Calculated properties

Within PBEsol, CSi2 (P3m1) is found to have a density of states within about 0.2 eV of the Fermi energy of 0.185 states/eV per atom.
Within r2SCAN, ordered Y3Ta0.5Nb0.5O7 (C2/m, No. 12) ((010)-plane biaxial strain: -0.75%) is found to have a hole effective mass mh* harmonically averaged over directions of 1.786 mₑ.
PtTa4C4Sn (P3m1) was studied in PBE+SOC, where its density of states within about 0.2 eV of the Fermi energy equals 0.567 states/eV per atom.
Within SevenNet-l3i5 (machine-learned potential), tantalum(V) oxide (Ta2O5) (Pmm2, No. 25) ((001)-plane biaxial strain: -1.6%) (remark: doubtful) is found to have an E_strain of 6.741 meV/atom and a mean in-plane stress σ∥ (positive = tensile) of -4.987 GPa.
Fe3Ge (Pm-3m, No. 221) was studied in PW91, where its lowest zone-center optical phonon frequency (negative if imaginary) equals 164.7 1/cm.
LaLuMgO4 (I4mm, No. 107) (external pressure of 3 GPa) was studied in PBEsol (remark: doubtful), where its hole effective mass mh* harmonically averaged over directions equals 2.235 mₑ.
Within PBEsol, Co4FeNi (P3m1, No. 156) is found to have a density of states within about 0.2 eV of the Fermi energy of 0.920 states/eV per atom, a spin polarization ratio near the Fermi energy of -53.58 % and a highest spin magnetic moment among all atomic sites of 2.257 Bohr magnetons.
MoS8SnW2 (P3m1, No. 156) (-1% uniaxial strain parallel to [11-20]) was studied in GFN1-xTB (tight binding) (remark: doubtful: it relaxed to a cell whose proportions differ from the given one's by over 8%), where its average volume per atom equals 17.0 A^3/atom.
Measurements on RuAl (Pm-3m) find a shear modulus of 106 GPa (polycrystal, experimental column of Table 8) and a Young's modulus of 267 GPa (B2). Within r2SCAN+rVV10, CsCl-type ruthenium monoaluminide is found to have a density of states within about 0.2 eV of the Fermi energy of 0.753 states/eV per atom, a mean Fermi speed of 5.844 10⁵ m/s, a G_VRH of 120.0 GPa, a Young's modulus (Voigt–Reuss–Hill average) of 306.3 GPa, a C11 of 354.2 GPa and a C12 of 165.7 GPa.
Within r2SCAN, ordered Sn0.3Ge0.4Si0.3 (Cm, No. 8) ((11-20)-plane biaxial strain: +2%) is found to have a longest Sn–neighbour distance in the first coordination sphere of 2.698 angstrom and an εzz (z normal to the (11-20) plane) of -1.039 %.
AgCu3O2 (R-3m, No. 166) was studied in PBE, where its average volume per atom equals 15.0 A^3/atom.
SiGe (Imm2) was studied in PBEsol, where its hole effective mass mh* harmonically averaged over directions equals 0.148 mₑ.
Within PBE+D3(BJ), AsBr9Cs3Sb (P3m1, No. 156) is found to have an average volume per atom of 36.0 A^3/atom.
NbSiC2 (P63mc) (at 6 GPa) was studied in r2SCAN, where its N(EF) equals 0.423 states/eV per atom.
Ba4Co2O9Sc2 (Fmmm, No. 69) was studied in PBE+U, where its length of lattice vector a equals 8.325 angstrom, its b lattice parameter equals 8.474 angstrom and its lattice parameter c equals 15.80 angstrom.
Within PBEsol, cubic perovskite caesium cadmium fluoride (Pm-3m, No. 221) is found to have an electron effective mass of 0.40 mₑ.